* Al₄CO₄ (aluminum tetraoxycarbide) (I4̄): DFT-r2SCAN volume 12 Å³ per atom [observed: Al4CO4 (Cmc21): volume = 12.46 Å³/atom (diffraction)]
* HgSi₂O₅ (C2): r²SCANh volume 17 Å³ per atom
* Ra₂LaSbO₆ (Fm3̄m): DFT-r2SCAN volume 17 Å³ per atom
* GdGaH (Cmcm): DFT-r2SCAN volume 16 Å³ per atom
* KLaCu₂As₂ (C2/m): DFT-r2SCAN volume 22 Å³ per atom
* Fe3GaF12 (R-3c): DFT-PBEsol volume 13 Å³ per atom
* Re₂MnNiSi₂ (Cmcm), spin polarisation off: DFT-r2SCAN volume 12 Å³ per atom
* Ac₃CmBi₄ (I4/mmm): DFT-r2SCAN volume 39 Å³ per atom